{"formula": "Ag2Se", "sg": "Cmcm", "xc": "GLLB-SC", "calculated band gap [eV]": 1.07, "observed": "Ag2Se (P212121): band gap = 0.2 eV (polycrystal)"}
{"formula": "BeCdO2", "sg": "Pmn2_1", "xc": "GGA-PBE", "calculated band gap [eV]": 1.00}
{"formula": "zinc-blende Si0.5Ge0.5", "xc": "rSCAN", "calculated band gap [eV]": 0.77, "observed": "Si0.5Ge0.5 (alloy, amorphous): optical gap = 1.45 eV (film, hydrogenated a-Si,Ge:H, about 50 at.% Ge, glow discharge, Tauc plot)"}
{"formula": "AuS", "case": "(10-10)-oriented slab, approximately 10 Å thick, with O on the outermost S sites", "xc": "GGA-PBEsol", "calculated band gap [eV]": 0.00}
{"formula": "GeBiSbSe4", "sg": "R3m", "xc": "LDA", "calculated band gap [eV]": 0.31}
{"formula": "rutile HfO2", "case": "(100)-oriented surface, t_film = 7.3 Å", "xc": "GGA-PBEsol", "calculated band gap [eV]": 3.68, "observed": "bulk HfO2 (monoclinic, P21/c): band gap = 6.0 eV (approximate)"}
{"formula": "ordered HfTa0.75Nb0.25Re", "sg": "P2/m", "xc": "GGA-PBEsol", "calculated band gap [eV]": 0.00}
{"formula": "ordered TlGaSe0.5Te0.5S", "sg": "Pma2", "xc": "HSE", "calculated band gap [eV]": 0.86}
{"formula": "In", "sg": "R-3m", "xc": "WC", "calculated band gap [eV]": 0.00, "observed": "In (I4/mmm): band gap = 0 eV (a metal, no gap)"}
{"formula": "4H-Au", "case": "(0001)-oriented surface, t_film = 11.9 Å", "xc": "GGA-PBE", "calculated band gap [eV]": 0.00, "observed": "bulk Au (phase not stated): band gap = 0 eV (a metal, no gap)"}
{"formula": "KYF4", "sg": "R-3m", "case": "(11-20)-oriented surface, t_film = 10.1 Å", "xc": "GGA-PBEsol", "calculated band gap [eV]": 6.51}
{"formula": "CoCu3", "sg": "Pm-3m", "xc": "AM05", "calculated band gap [eV]": 0.00}
{"formula": "α-LiSiNO", "xc": "HSE06@PBE", "calculated band gap [eV]": 7.06}
{"formula": "AlCu", "case": "(110) film, about 14 Å thick", "xc": "GGA-PBEsol", "calculated band gap [eV]": 0.00}
{"formula": "MoSTe", "sg": "Cm", "xc": "PBE+D3(BJ)", "calculated band gap [eV]": 0.66}
{"formula": "ZB InP", "case": "(110)-oriented surface, t_film = 16.6 Å", "xc": "GGA-PBEsol", "calculated band gap [eV]": 0.97, "observed": "bulk InP (sphalerite, F-43m): band gap = 1.3 eV"}
{"formula": "1T-HfS2", "case": "atomically thin sheet, N = 3 layers", "xc": "PBE0@PBE", "calculated band gap [eV]": 2.66, "observed": "bulk HfS2 (P-3m1): band gap = 1.9 eV"}
{"formula": "CdHg3S4", "sg": "P-43m", "xc": "optB88-vdW", "calculated band gap [eV]": 0.00}
{"formula": "Ga3AlAs4", "sg": "Cm", "xc": "HSE06@PBE", "calculated band gap [eV]": 1.11, "observed": "Ga0.75Al0.25As (alloy, F-43m): band gap = 1.81 eV (film, 300 K, direct, reflectivity)"}
{"formula": "bulk Janus 3R-MoSSe", "case": "atomically thin sheet, 1 ML", "xc": "r²SCAN+rVV10", "calculated band gap [eV]": 1.79, "observed": "MoSSe (P3m1): optical gap = 1.68 eV (film, 1 layer, photoluminescence)"}
{"formula": "chalcopyrite LiInTe2", "xc": "GGA-PBEsol", "calculated band gap [eV]": 1.33, "observed": "band gap = 1.46 eV (chalcopyrite)"}
{"formula": "Cd5HgS3Se3", "sg": "Pm", "xc": "revPBE+D3(BJ)", "calculated band gap [eV]": 0.74}
{"formula": "YPtBi", "sg": "F-43m", "xc": "LDA", "calculated band gap [eV]": 0.00}
{"formula": "Pb3Hf2TiO9", "sg": "Cm", "xc": "r²SCAN", "calculated band gap [eV]": 3.14}
{"formula": "BeF2", "sg": "P6222", "xc": "HSE", "calculated band gap [eV]": 10.43}
{"formula": "Ga2Al2GeO8", "sg": "C2/m", "case": "(001)-oriented surface, t_film = 7.6 Å", "xc": "WC", "calculated band gap [eV]": 1.21}
{"formula": "wurtzite HgTe", "case": "(10-10)-oriented surface, t_film = 12.0 Å", "xc": "HSE", "calculated band gap [eV]": 0.99, "observed": "bulk HgTe (F-43m): band gap = 0 eV (a semimetal, at an unstated temperature)"}
{"formula": "TiAl2", "case": "(001)-oriented slab, approximately 12 Å thick, with Ga on the outermost Al sites", "xc": "LDA", "calculated band gap [eV]": 0.00}
{"formula": "C49 HfSi2", "case": "(110)-oriented surface, t_film = 3.6 Å", "xc": "GGA-PBE", "calculated band gap [eV]": 0.00, "observed": "bulk HfSi2 (Cmcm): band gap = 0 eV (metallic, no gap)"}
{"formula": "TaNiB2", "sg": "Pnma", "case": "(001)-oriented surface, t_film = 12.2 Å", "xc": "GGA-PBEsol", "calculated band gap [eV]": 0.00}
{"formula": "TlPbI3", "sg": "Cmcm", "xc": "r²SCAN", "calculated band gap [eV]": 2.52, "observed": "band gap = 2.25 eV (single crystal)"}
{"formula": "rhombohedral Bi2Se3", "xc": "HSE", "calculated band gap [eV]": 0.59, "observed": "band gap = 0.27 eV (tetradymite, 298 K)"}